DFT results

Crystal; Symmetry; Functional; Compression modulus [GPa]; measured
CsK₂LuNb₂O₈; P-3, no. 147; DFT-r2SCAN; 47; -
chalcopyrite CaGeN₂; -; DFT-r2SCAN; 126; -
Sc₂Ti₁₃Re₄Os₂B₁₈; Cmmm, no. 65; DFT-PBEsol; 257; -
WO3; Fd-3m; DFT-r2SCAN; 137; WO3 (P21/c): bulk modulus 27 GPa
Zn₈TeSe₂S₅; P-42m, no. 111; DFT-r2SCAN; 70; -
gadolinium nitride (GdN); Fm-3m, no. 225; r2SCAN+rVV10; 163; -
scandium aluminum oxide (ScAlO₃); P6₃/mmc, no. 194; DFT-r2SCAN; 213; ScAlO3 (orthorhombic perovskite, Pnma): bulk modulus 232 GPa (298 K)
BaCd2P2; P-3m1; r2SCAN+rVV10; 59; -
Hf4Ta2AlC5; P63/mmc; DFT-r2SCAN; 225; -
intermetallic Ni₅ZnGa₂; Cmmm, no. 65; DFT-r2SCAN; 188; -
lithium barium nitride (LiBaN); P6₃/mmc, no. 194; DFT-r2SCAN; 61; -
yttrium osmium silicide (YOs₄Si₂); P4₂/mnm, no. 136; DFT-r2SCAN; 257; -
Be2HfF8; I41/acd; DFT-r2SCAN; 58; -
yttrium zirconium copper oxide (Y₂Zr₂Cu₂O); I4/mmm, no. 139; DFT-r2SCAN; 107; -
DyScRu₂Os₂Si₂C₂; Amm2, no. 38; DFT-r2SCAN; 213; -
hexagonal La₂O₃; P-3m1, no. 164; DFT-r2SCAN; 122; bulk modulus 113 GPa (powder, high-pressure equation of state)